DFT results

evGW0@r2SCAN predicts that Sn2Si3Ge3 [Cm] has a computed band gap of 0.7 eV. DFT-PBEsol gives Li2MgSnSe4 [I-4] a formation energy per atom of -0.9 eV per atom. PET-OMat-S (machine-learned potential) gives InGaAl2B2Sb6 [Cm] a bulk modulus B of 52 GPa. DFT-PBEsol gives Ir7Ga [Fm-3m] a bulk modulus B of 350 GPa. DFT-HSE06 gives MgBe2HgTe4 [P-42m] (remark: doubtful) an effective mass of electrons of 0.16 mₑ. DFT-r2SCAN gives B11 TiAu (under uniaxial strain of +1.6% in the [001] direction) a length of lattice vector a of 3.306 Å, a c-axis length of 6.185 Å, a density of 12.03 g/cm^3, a mean NN distance of 2.719 Å, a min. Ti–1NN distance of 2.719 Å and a longest Ti–X distance (X = first-shell neighbor) of 3.306 Å. Experimentally, unstrained TiAu (P4/nmm) has a = 3.335, c = 6.028 Å. mBJ gives Cs2HgGeCl6 [Fm-3m] an effective mass of electrons of 0.29 mₑ. GW (G₀W₀@HSE06) predicts that Zn2STe [P3m1] (uniaxially strained by +3% along [11-20], zero transverse strain) has a computed band gap of 1.7 eV. In experiments on unstrained ZnS0.5Te0.5 (alloy), the band gap is 2.36 eV. DFT-HSE06 predicts that Cs2KAl3Bi3H3 [R3] has a maximum phonon frequency at Γ (simulation cell) of 1606 cm⁻¹ and a mixing enthalpy with respect to P3m1 CsAlBiH and P3m1 KAlBiH of 3.089 meV/atom. DFT-PBEsol gives BTaO4 [I41/amd] a volume of 9 Å³ per atom. Experimentally, it has a volume of 8.82 Å³/atom (diffraction). DFT-r2SCAN predicts that SrCa3Ag6In2 [R3m] has a softest optical mode frequency at q = 0 (negative if unstable) of 51.90 cm⁻¹. r2SCAN+D4 gives AgAlSiS4 [I-4] (-0.5% biaxial strain in the (001) plane) a strain energy of 0.123 meV/atom and a mean biaxial stress (tension positive) of -0.182 GPa. DFT-HSE06 gives RuCu4 [R-3m] (remark: without LO-TO splitting) a maximum zone-center phonon frequency (no LO-TO splitting) of 233 cm⁻¹. r2SCAN+SOC gives WIr2Cu [I4/mmm] a computed band gap of 0.0 eV. HSEsol predicts that Pt2Cu5Ni [I4/mmm] (-1% biaxial strain in the (100) plane) has a computed band gap of 0.0 eV. DFT-PBEsol gives ScRuNiGa [F-43m] a stiffness matrix element C44 of 84.18 GPa, a ν (Hill average) of 0.311, a longitudinal acoustic velocity (polycrystalline average) of 5.706 km s⁻¹, a polycrystalline shear wave velocity of 2.986 km s⁻¹ and an elastic-constant Debye temperature TD of 413.9 K. HISS predicts that Hf4ZnC2S [P-6m2] (using the Hf4ZnN2S cell parameters) has a DOS near EF (about ±0.2 eV) of 0.323 states/eV per atom. SevenNet-0 (machine-learned potential) gives KRbSe [F-43m] a bulk modulus B of 15 GPa. DFT-HSE06 gives ZrRu2Sn [Fm-3m] a volume of 16 Å³ per atom. DFT-r2SCAN gives CsRbKSb [F-43m] a ν (Hill average) of 0.247, a longitudinal acoustic velocity (polycrystalline average) of 2.598 km s⁻¹, a polycrystalline shear wave velocity of 1.506 km s⁻¹ and an elastic-constant Debye temperature TD of 142.6 K. DFT-r2SCAN predicts that Na2TaBiO6 [R3] (+1.6% biaxial strain in the (10-10) plane) has a strain energy of 5.083 meV/atom and a mean biaxial stress (tension positive) of 4.044 GPa. DFT-PBEsol gives LaCuGa2Al4 [P4/mmm] a softest optical mode frequency at q = 0 (negative if unstable) of 81.99 cm⁻¹, an e-ph resistivity at 300 K (I ∥ ab) of 18.70 μΩ·cm, a phonon-limited electrical resistivity ρc at 300 K of 27.50 μΩ·cm, an electron-phonon coupling parameter of 0.286 and an electron mean free path at 300 K of 11.46 nm. MACE-MPA-0 (machine-learned potential) predicts that Cs3BS2O [Pm] has a formation energy per atom of -1.3 eV per atom. DFT-PBEsol gives KCaClBr2 [Cmcm] a harmonic mean of the directional hole effective masses of 1.252 mₑ, a GH of 11.00 GPa, a Young's modulus (Voigt–Reuss–Hill average) of 28.23 GPa, a ν (Hill average) of 0.283, a longitudinal acoustic velocity (polycrystalline average) of 3.444 km s⁻¹ and a polycrystalline shear wave velocity of 1.895 km s⁻¹. DFT-PBEsol predicts that Pd3CoAg2 [P4/mmm] has a DOS near EF (about ±0.4 eV) of 0.777 states/eV per atom, an electron spin polarization in an energy window around EF of -49.00 %, a maximum phonon frequency at Γ (simulation cell) of 239.9 cm⁻¹ and a maximum spin magnetic moment on a single atom of 2.042 Bohr magnetons. DFT-r2SCAN predicts that Cd2HgS2Te [P3m1] has a length of lattice vector a of 4.325 Å, a c-axis length of 10.61 Å, a density of 5.965 g/cm^3 and a mean NN distance of 2.589 Å. r2SCAN-L predicts that MgTl2Se4 [P-42m] has a computed band gap of 0.4 eV. PET-MAD-S 1.6 (machine-learned potential) predicts that In3PAs2 [Imm2] has a softest optical mode frequency at q = 0 (negative if unstable) of 55.67 cm⁻¹, a directionally averaged lattice thermal conductivity κL at 300 K of 30.00 W/m·K and a mean phonon thermal conductivity κph at 300 K, excluding phonon-isotope scattering of 30.05 W/m·K. PBEsol0 gives Rb4HCl2Br [P2/m] (using the Cs4HCl2Br cell parameters) a computed minimum direct band gap of 4.756 eV. DFT-r2SCAN predicts that ScZrRuCo [P4mm] (under biaxial strain of +2.4% in the (100) plane) has a volume of 17 Å³ per atom. DFT-PBEsol predicts that Cd5Se3Te2 [R3m] (under uniaxial strain of -0.75% in the [0001] direction) has a softest optical mode frequency at q = 0 (negative if unstable) of 20.62 cm⁻¹. rev-vdW-DF2 gives CaCr2As2 [P-3m1] (remark: not the ground state; doubtful: it includes the strain energy of another functional's geometry) a formation energy per atom of -0.3 eV per atom.